Simulation summary

PBE0 predicts that zinc metasilicate ilmenite has a calculated Eg of 6.28 eV.
HSE06@PBE gives SrHgPBr in Pmm2 a calculated Eg of 0.94 eV.
PBEsol+D3(BJ) predicts that Zn4SSe2Te in P3m1 has an electron effective mass m* of 0.12 mₑ.
PET-MAD-S 1.6 (machine-learned potential) gives KZrPBr2 in P-6m2 (remark: without LO-TO splitting) a highest-frequency Γ mode without LO–TO splitting of 331 cm^-1.
DFT (r2SCAN) predicts that TiV2 in Fd-3m has a length of lattice vector a of 7.093 Å, a density of 5.574 g/cc, an average nearest-neighbor distance ⟨dNN⟩ of 2.652 Å, a d_min(Ti–first shell) of 2.941 Å and a longest center-to-vertex distance in the Ti coordination polyhedron of 3.071 Å.
DFT-PBEsol gives Pt2NiCu9 in P4/mmm (shear strain of +2.4% between the [001] and [100] directions) an average nearest-neighbor distance ⟨dNN⟩ of 2.508 Å, a d_min(Pt–first shell) of 2.560 Å and a longest center-to-vertex distance in the Pt coordination polyhedron of 2.625 Å.
DFT-PBEsol predicts that 6H-zinc sulfide ((0001) biaxial strain, ε = +0.8%) has a mean atomic volume of 19.4 Å^3/atom. In experiments on unstrained ZnS (10-layer polytype, P63mc), the volume is 19.76 Å³/atom (diffraction).
DFT (LDA) predicts that thallium bismuth telluride in R-3m has a lowest optical phonon frequency at Γ (imaginary shown as negative) of 54.09 cm^-1.